First-principles data

Formula  Symmetry  System  observed  Method  Remark  Result
Al$_{2}$AsP  R3m  -  -  DFT (LDA)  -  ΔE$_{f}$ -0.53 eV per atom
NbRu$_{2}$Pt  P4/mmm  -  -  PET-MAD-S 1.6 (machine-learned potential)  -  single-crystal elastic constant C44 190.2 GPa; ν$_{H}$ 0.255; isotropic aggregate V$_{P}$ 5.691 km/s; polycrystalline transverse sound velocity 3.265 km/s; Debye temperature from elastic wave velocities 440.2 K
Ga6AlP5As2  R3m  -  -  DFT-PBEsol  -  mean atomic volume 20.8 A^3/atom
CsVCl$_{6}$  R$\bar{3}$  -  -  DFT-HSE06  -  calculated VBM–CBM gap 2.05 eV
TiRhPdCu  Pmmm  on the lattice of ZrRhPdCu  -  DFT-r2SCAN  -  ⟨d$_{NN}$⟩ 2.690 Å; Ti-site bond length averaged over the 12 nearest neighbours 2.778 Å
CaMg$_{5}$Bi$_{4}$  P$\bar{3}$m1  -  -  PET-MAD-S 1.6 (machine-learned potential)  -  lowest Γ-point phonon frequency excluding acoustic modes (imaginary reported as negative) 33.61 cm⁻¹; direction-averaged lattice contribution to the thermal conductivity at 300 K 1.083 W/m·K; 300 K lattice thermal conductivity (LTC) transverse to the c axis 1.074 W/m·K; c-axis lattice thermal conductivity at 300 K 1.102 W/m·K; directionally averaged lattice thermal conductivity at 300 K without isotope scattering 1.092 W/m·K
Ni$_{4}$NbWAl$_{6}$  C2/m  -  -  DFT-HSE06  -  electronic DOS in a window of about ±0.4 eV centered on the Fermi energy 0.361 states/eV per atom; Voigt–Reuss–Hill shear modulus 81.15 GPa; VRH Young's modulus 209.4 GPa; ν$_{H}$ 0.290; isotropic aggregate V$_{P}$ 6.268 km/s; polycrystalline transverse sound velocity 3.408 km/s
CdZnTe$_{2}$  R3m  +2.25% shear strain between [1-100] and [0001]  -  DFT-PBEsol  without LO-TO splitting  highest-frequency Γ mode without LO–TO splitting 178 cm⁻¹
Lu$_{3}$ZrO  Pm$\bar{3}$m  -  -  DFT-r2SCAN  -  ΔE$_{f}$ -1.15 eV per atom
Cd5OTe4  I-4m2  -  -  DFT (LDA)  -  electron band mass 0.04 m0
Nb2Pt  I4/mcm  on the lattice of Nb2Co  -  DFT-PBEsol  -  ρ$_{0}$ × λ (∥ c) 9.733 10⁻¹⁶ Ω m²
bismuth triselenide  R$\bar{3}$c  -  Bi2Se3 (R-3m): volume 28.38 Å³/atom (diffraction)  DFT-PBEsol  -  mean atomic volume 30.8 A^3/atom